Simulation summary

We ran r2SCAN meta-GGA on SrMg2P2O8 (P-3) and found that its formation energy is -2.99 eV per atom.

When Mg3Ir2RuIn3 (No. 189) is calculated with GGA-PBEsol, the elastic constant C33 is 142.2 GPa, the elastic constant C44 is 25.42 GPa, the Poisson's ratio (Hill average) is 0.364, the longitudinal speed of sound in a polycrystal is 4.170 km/s, the transverse speed of sound in a polycrystal is 1.928 km/s and the elastic Debye temperature is 250.2 K.

We ran HSE06 hybrid DFT on YTaAs (No. 139) and found that its highest zone-centre vibration of the computed cell is 225.3 cm⁻¹.

When InGa4As5 (I-4) is calculated with PBEsol+D3 (remark: doubtful: it includes the strain energy of another functional's geometry), the formation energy is -0.30 eV per atom.

We ran r2SCAN meta-GGA on TiZnBi (No. 139) (+5.4% [110]/[001] shear strain) and found that its mean distance to the nearest neighbour is 2.828 Å, its shortest distance from Ti to its first shell of neighbours is 2.759 Å and its longest distance from Ti to its first shell of neighbours is 3.027 Å.

We ran GGA-PBEsol on MgHgZn3S5 (No. 160) (constrained to the CdHgZn3S5 lattice) and found that its lowest optical phonon at the zone centre (negative if imaginary) is 28.63 cm⁻¹.

When HfZrPt4Ni2 (No. 139) is calculated with r2SCAN meta-GGA, the density of states within about 0.4 eV of the Fermi level is 0.308 states/eV per atom, the highest zone-centre vibration of the computed cell is 215.8 cm⁻¹ and the energy of mixing from HfPt2Ni and ZrPt2Ni in the P4/mmm structure is 0.885 meV/atom.

We ran HSE06 hybrid DFT on YZn2Ge (No. 123) and found that its volume is 19.0 Å³ per atom.

When CsYSeTe (No. 160) is calculated with GGA-PBEsol, the elastic constant C13 is 21.48 GPa, the elastic constant C33 is 66.41 GPa, the elastic constant C44 is 22.37 GPa, the Poisson's ratio (Hill average) is 0.252, the longitudinal speed of sound in a polycrystal is 3.422 km/s and the transverse speed of sound in a polycrystal is 1.970 km/s.

We ran r2SCAN+rVV10 on BiSbTe3 (No. 11) (remark: doubtful: it includes the strain energy of another functional's geometry) and found that its formation energy is -0.16 eV per atom.

We ran r2SCAN meta-GGA on wurtzite gallium monoarsenide (No. 186) and found that its density is 5.280 g/cm³, its mean distance to the nearest neighbour is 2.451 Å, its lattice constant a is 3.994 Å, its lattice constant c is 6.586 Å and its shortest distance from Ga to another atom is 2.451 Å. In experiments on it, a = 3.989, c = 6.564 Å (powder). In experiments on GaAs (zincblende, F-43m), the density is 5.316 g/cm³ (300 K).

When SrAuGe (P-6m2) is calculated with PET-OMat-S (machine-learned potential), the volume is 25.9 Å³ per atom.

We ran SevenNet-l3i5 (machine-learned potential) on In4NAs2Bi (No. 82) and found that its shear modulus (Hill average) is 15.97 GPa, its Young's modulus (Hill average) is 42.42 GPa, its elastic constant C11 is 56.59 GPa, its elastic constant C12 is 32.58 GPa, its elastic constant C13 is 33.99 GPa and its elastic constant C33 is 55.73 GPa.

When Zr3RhZn3Ge2 (No. 189) is calculated with PET-MAD-S 1.6 (machine-learned potential), the formation energy is -0.71 eV per atom.

When Ni3Co4Ge2 (No. 164) is calculated with GGA-PBEsol, the density of states within about 0.2 eV of the Fermi level is 1.146 states/eV per atom, the spin polarisation near the Fermi level is -53.06 %, the shear modulus (Hill average) is 47.77 GPa, the Young's modulus (Hill average) is 133.4 GPa, the elastic constant C11 is 359.3 GPa and the elastic constant C12 is 172.2 GPa.

When LuGaSe2 (No. 6) is calculated with r2SCAN meta-GGA, the volume is 21.4 Å³ per atom.

We ran HSE06 hybrid DFT on Ga2Al2PAs3 (No. 156) (remark: doubtful: it includes the strain energy of another functional's geometry) and found that its formation energy is -0.56 eV per atom.

We ran GGA-PBEsol on MnRhPtGa (F-43m) (remark: doubtful: the cell is unstable against strain in DFT) and found that its elastic constant C11 is 151.3 GPa, its elastic constant C12 is 236.8 GPa and its elastic constant C44 is 108.3 GPa.

We ran DFT-LDA on CaGeF6 (No. 225) (remark: doubtful: it includes the strain energy of another functional's geometry) and found that its energy relative to the R-3 structure is 8.74 meV/atom.

When Mg3LaAl8 (No. 156) is calculated with HSE06 hybrid DFT, the computed band gap is 0.00 eV.

We ran rSCAN on Nb3MoCo2 (Fmm2) and found that its density of states within about 0.2 eV of the Fermi level is 0.880 states/eV per atom.

We ran HSE06 hybrid DFT on Ca3PdAs4 (Immm) and found that its volume is 24.4 Å³ per atom.

When BaTa2F6 (No. 162) is calculated with HSE06 hybrid DFT, the volume is 15.0 Å³ per atom.

We ran PET-OMat-S+D3(BJ) (machine-learned potential) on MgCd2SeSTe (No. 8) (+3% (001) biaxial strain, out-of-plane dimension fixed) and found that its energy relative to the unstrained cell is 15.82 meV/atom and its mean in-plane stress, positive in tension is 2.785 GPa.